First-principles data

When AlGaIn2O6 (P-6m2, #187) (-2.25% (0001) biaxial strain) is calculated with MACE-MPA-0 (machine-learned potential), the volume per atom is 11.3 Å^3/atom.

When β-silicon carbide (+1% [110] uniaxial strain) is calculated with GFN1-xTB (tight binding), the volume per atom is 11.3 Å^3/atom. As measured, unstrained SiC (F-43m) has a volume of 10.35 Å³/atom (diffraction).

We ran PBE+U on Fe3ScCa2O8 (P4/mmm, #123) and found that its volume per atom is 12.1 Å^3/atom.

We ran SevenNet-l3i5 (machine-learned potential) on cubic Sr2NiWO6 (Fm-3m) and found that its volume per atom is 12.9 Å^3/atom. When Sr2NiWO6 (I4/m) is measured, the volume is 12.22 Å³/atom (diffraction).

When SnZrNb2S8 (P3m1) is calculated with GFN1-xTB (tight binding) (remark: doubtful: it relaxed to a cell whose proportions differ from the given one's by over 8%), the volume per atom is 17.7 Å^3/atom.

When AuAlSeTe (P3m1) (at 2 GPa) is calculated with GGA-PBE, the volume per atom is 27.6 Å^3/atom.

We ran PET-OMat-S (machine-learned potential) on Ni9Pt2Co (P4/mmm, #123) and found that its volume per atom is 11.7 Å^3/atom.

When ScMgKN2 (P-4m2, #115) (+0.8% [001] uniaxial strain) is calculated with GGA-PBEsol, the volume per atom is 19.0 Å^3/atom.